rhombohedral Sc2SbAsO6 in R3m, rhombohedral, +1.6% biaxial strain in the (10-10) plane, other dimensions held
functional: GGA-PBEsol
remark: without LO-TO splitting
highest zone-center phonon frequency: 723 cm⁻¹

hexagonal CaZnSn in P63mc, hexagonal, at 1 GPa
functional: HSE
volume: 23.5 Å³ per atom
measured: CaZnSn (P63mc) at ambient pressure: volume = 23.86 Å³/atom (diffraction)

tetragonal titanium orthosilicate in I-4, tetragonal, +3% biaxial strain in the (001) plane
functional: MACE-MPA-0 (machine-learned potential)
volume: 20.3 Å³ per atom

Cs2S2O5 in P1
functional: r²SCAN
formation energy: -1.65 eV per atom
measured: Cs2S2O5 (phase not stated): formation enthalpy = -1521 kJ/mol, or -1.752 eV/atom (298 K)

trigonal Ca2MnO3 in P-3m1, trigonal
functional: rigid-ion Morse (force field)
bulk modulus: 121 GPa

trigonal Na2MnO2 in P-3m1, trigonal
functional: LDA
density of states within about 0.2 eV of the Fermi level: 0.535 states/eV per atom
spin polarisation near the Fermi level: 69.78 %
largest spin moment on one atom: 3.684 μB

4H-carborundum in P63mc, hexagonal, -1% biaxial strain in the (10-10) plane
functional: GGA-PBEsol
remark: without LO-TO splitting
highest zone-center phonon frequency: 928 cm⁻¹
measured: unstrained SiC (3-layer polytype, F-43m): highest zone-centre phonon = 795 cm⁻¹ (Raman)

rhombohedral AuAgCl6 in R-3, rhombohedral
functional: r²SCAN
volume: 24.3 Å³ per atom

La2RuGaSb in P4/mmm
functional: HISS
density of states within about 0.2 eV of the Fermi level: 0.220 states/eV per atom

cubic RhSn2 in Fm-3m, cubic, -1% biaxial strain in the (001) plane
functional: PET-MAD-S 1.6 (machine-learned potential)
volume: 21.0 Å³ per atom
measured: unstrained RhSn2 (I4/mcm): volume = 19.37 Å³/atom (diffraction)

AgGaSSe in I212121
functional: r²SCAN
volume: 23.1 Å³ per atom

Cu2HgGeS2Te2 in C2, +1% biaxial strain in the (010) plane
functional: HSE
theoretical smallest direct gap: 0.734 eV
energy relative to the unstrained cell: 1.009 meV/atom
mean in-plane stress, positive in tension: 0.669 GPa

tetragonal Ti3NbV2Bi2 in I4mm, tetragonal
functional: r²SCAN
density of states within about 0.4 eV of the Fermi level: 0.818 states/eV per atom
highest zone-centre vibration of the computed cell: 258.4 cm⁻¹
energy of mixing from Ti2VBi and Nb2VBi in the P4/mmm structure: -5.883 meV/atom

cubic Sc2CdIn in Fm-3m, cubic
functional: SevenNet-0 (machine-learned potential)
remark: without LO-TO splitting
highest zone-center phonon frequency: 140 cm⁻¹

Mg2AuIn in Fm-3m
functional: HSE
remark: doubtful: it includes the strain energy of another functional's geometry
formation energy: -0.30 eV per atom

caesium silver bismuth chloride double perovskite in Fm-3m, cubic, -2.4% biaxial strain in the (001) plane
functional: r²SCAN
density: 4.293 g/cm³
mean distance to the nearest neighbour: 2.858 Å
shortest distance from Cs to its first shell of neighbours: 3.732 Å
longest distance from Cs to its first shell of neighbours: 3.819 Å
strain normal to the (001) plane: 2.116 %

orthorhombic RuMo2Al in Ama2, orthorhombic
functional: HSE
theoretical band gap: 0.00 eV

La3AlO in Pm-3m
functional: r²SCAN
electron-phonon coupling constant λ: 0.294
electrons' mean free path at 300 K: 8.468 nm

cubic CaMnCr4Se8 in F-43m, cubic, +1% uniaxial strain along [111]
functional: r²SCAN
volume: 23.1 Å³ per atom

TiNbSe4 in P-3m1
functional: MS-PBEl
density of states within about 0.2 eV of the Fermi level: 0.465 states/eV per atom

CsPbBr3 in I4/mcm, +1.6% biaxial strain in the (110) plane
functional: MACE-MPA-0 (machine-learned potential)
volume: 43.3 Å³ per atom
measured: unstrained CsPbBr3 (Pnma): volume = 39.66 Å³/atom (293 K, diffraction)

W3SiGe5 in C2
functional: SG4
volume: 14.6 Å³ per atom

orthorhombic LiAsCO in Cmcm, orthorhombic
functional: TM
hole mass (harmonic mean over directions): 0.726 m_e

trigonal GaAlAsSb in P3m1, trigonal
functional: LDA
remark: without LO-TO splitting
highest zone-center phonon frequency: 331 cm⁻¹

tetragonal KSe8 in I4/mmm, tetragonal
functional: HSE
lowest optical phonon at the zone centre (negative if imaginary): -197.7 cm⁻¹

tetragonal MoAg8 in I4/mmm, tetragonal
functional: r²SCAN
formation energy: 0.28 eV per atom

tetragonal BaAg2Sn2 in I4/mmm, tetragonal, -1.5% biaxial strain in the (100) plane
functional: r²SCAN
remark: without LO-TO splitting
highest zone-center phonon frequency: 161 cm⁻¹

rhombohedral Ag5Sn in R32, rhombohedral
functional: MACE-MPA-0 (machine-learned potential)
volume: 19.0 Å³ per atom

CaZr2Ag2 in I4/mmm
functional: MS1
volume: 24.2 Å³ per atom

tetragonal Cu2SnSiAs4 in I-42m, tetragonal
functional: GGA-PBEsol
elastic constant C33: 113.0 GPa
elastic constant C44: 35.41 GPa
highest zone-centre vibration of the computed cell: 397.3 cm⁻¹
Poisson's ratio (Hill average): 0.350
longitudinal speed of sound in a polycrystal: 4.467 km/s
transverse speed of sound in a polycrystal: 2.144 km/s

cubic RuAl2 in Fm-3m, cubic
functional: HSE
formation energy: -0.41 eV per atom

monoclinic Ba2Zn3CdO6 in C2, monoclinic
functional: AM05
formation energy: -1.82 eV per atom